{"formula": "strontium hexaboride", "sg": "No. 221", "case": "structure from r2SCAN relaxation", "xc": "PBEsol-1/2", "calculated E_g (direct) [eV]": 1.22, "experiment": "band gap = 1.15 eV (cubic hexaboride, single crystal, ARPES)"}
{"formula": "beryl (Be3Al2Si6O18)", "xc": "HSE06+D3", "calculated E_g (direct) [eV]": 7.38, "experiment": "band gap = 8.9 eV (single crystal, 300 K, estimate from VUV reflection and luminescence excitation spectra)"}
{"formula": "Sn4Ba8S15", "sg": "No. 29", "xc": "r²SCAN0", "calculated E_g (direct) [eV]": 3.89, "experiment": "band gap = 2.31 eV (orthorhombic)"}
{"formula": "LiBaF3", "sg": "Pm-3m", "xc": "DFT (PBE)", "calculated E_g (direct) [eV]": 6.67, "experiment": "band gap = 9.8 eV"}
{"formula": "PbCl2-type thorium disulfide", "sg": "No. 62", "xc": "MS2", "calculated E_g (direct) [eV]": 1.21}
{"formula": "stibnite antimony trisulfide", "xc": "HSE06 hybrid DFT", "calculated E_g (direct) [eV]": 2.08, "experiment": "smallest direct gap = 1.72 eV (single crystal, direct, optical absorption)"}
{"formula": "In2Ag2GeSe6", "sg": "No. 9", "xc": "PBE+D3", "calculated E_g (direct) [eV]": 0.37, "experiment": "band gap = 1.62 eV (100 K, optical absorption edge)"}
{"formula": "Sr2Bi2O5", "sg": "Pnma", "case": "on the r2SCAN structure", "xc": "r²SCANh", "calculated E_g (direct) [eV]": 3.32}
{"formula": "alpha-Na2B4O7", "sg": "P-1", "xc": "HSE06 hybrid DFT", "calculated E_g (direct) [eV]": 6.40}
{"formula": "ZrLa2S5", "sg": "No. 62", "xc": "vdW-DF2", "calculated E_g (direct) [eV]": 1.28}
{"formula": "ThBa3Se7", "sg": "No. 44", "case": "at the r2SCAN+rVV10 geometry", "xc": "G0W0@PBE", "calculated E_g (direct) [eV]": 2.17}
{"formula": "Nowotny–Juza lithium zinc nitride", "xc": "r²SCANh", "calculated E_g (direct) [eV]": 1.78, "experiment": "band gap = 1.91 eV (at an unstated temperature)"}